Simulation summary

At the r²SCAN level, MgCd2CoO4 (R3m) (remark: not the ground state) shows a cell volume per atom of 14 Å³ per atom.
According to PET-OMat-S (machine-learned potential), Ga5NPAs3 (Cm) has a cell volume per atom of 20 Å³ per atom.
According to HSEsol, Sc2HfCu2 (P-3m1) has a cell volume per atom of 19 Å³ per atom.
According to OFR2, the Ti-Ag compound Ti2Ag (I4/mmm) has a cell volume per atom of 17 Å³ per atom.
At the MACE-MPA-0 (machine-learned potential) level, the Y-Os compound YOs (P63/mmc) shows a cell volume per atom of 24 Å³ per atom.
At the PBEsol level, Pb2Sn2S3Te (Pmmm) shows a cell volume per atom of 27 Å³ per atom.
According to HSE06, Sr2PtO4 (strontium platinum oxide) (Cmmm) has a cell volume per atom of 17 Å³ per atom.
According to r2SCAN+SOC, Hf2SiO (P63/mmc) (+1.5% biaxial strain in the (0001) plane) has a cell volume per atom of 15 Å³ per atom.
According to r²SCAN, CuO (P42/mmc) (-1.6% uniaxial strain along [100]) has a cell volume per atom of 11 Å³ per atom. In experiments on unstrained CuO (C2/c), the volume is 9.85 Å³/atom (diffraction).
According to LDA, the Ta-Ir-Rh-Ni compound TaIrRhNi (Pmmm) has a cell volume per atom of 13 Å³ per atom.
According to PBEsol, Cu2CdGeTeSSe2 (Cm) has a cell volume per atom of 23 Å³ per atom.
At the PET-OMat-S (machine-learned potential) level, CaZn (Pm-3m) shows a cell volume per atom of 25 Å³ per atom.